DFT results

| Formula | Symmetry | Theory | Result | expt. |
|---|---|---|---|---|
| TaNbPt2 | #12 | PBEsol | density of states within about 0.2 eV of the Fermi energy 0.785 states/eV per atom | - |
| LiO | #62 | LDA | computed E_gap 1.90 eV | LiO (P63/mmc): optical gap 3.0 eV (powder, 295 K, UV/Vis diffuse reflectance) |
| ZnGa2Se4 | #111 | HSE06 | lowest optical phonon frequency at Γ (imaginary shown as negative) 77.54 cm-1 | - |
| HfV5Sn2 | #115 | r2SCAN+SOC | density of states within about 0.2 eV of the Fermi energy 1.167 states/eV per atom | - |